First-principles data

[DFT-r2SCAN] monoclinic Li4Co3OF8 (#8), -1% biaxial strain in the (100) plane: magnetic moment = 0.6 μB/atom
[DFT-PBEsol] cubic Fe2GeN4 (#227): magnetic moment = 0.6 μB/atom
[rSCAN] trigonal RuRhCo2 (#156), -0.75% biaxial strain in the (0001) plane: magnetic moment = 0.9 μB/atom
[DFT-PBE] cubic MnCr2O4 (manganese chromite) (#227): magnetic moment = 0.1 μB/atom [measured: saturation moment per atom 0.171 μB (spinel)]
[DFT-PBEsol] hexagonal LaCrGe3 (#194): magnetic moment = 0.3 μB/atom [measured: saturation moment per atom 0.25 μB (hexagonal)]
[PBE+U] Y2CoCrO6 (P21/c): magnetic moment = 0.3 μB/atom
[LAK] trigonal RhNiCu (#156): magnetic moment = 0.4 μB/atom
[DFT-PBE] trigonal Rb2AuMnCl6 (#164): magnetic moment = 0.4 μB/atom
[DFT-PBE] rhombohedral MgCuO3 (#148): magnetic moment = 0.2 μB/atom
[AM05+U] cubic ErGa3 (#221), at 15 GPa: magnetic moment = 0.7 μB/atom
[r2SCAN+rVV10] trigonal CoCuSnBi (#156), on the lattice of AuCuSnBi: magnetic moment = 0.3 μB/atom
[DFT-PBE] hexagonal Mn2CuCoGe2 (#187), -0.8% uniaxial strain along [1-100]: magnetic moment = 1.0 μB/atom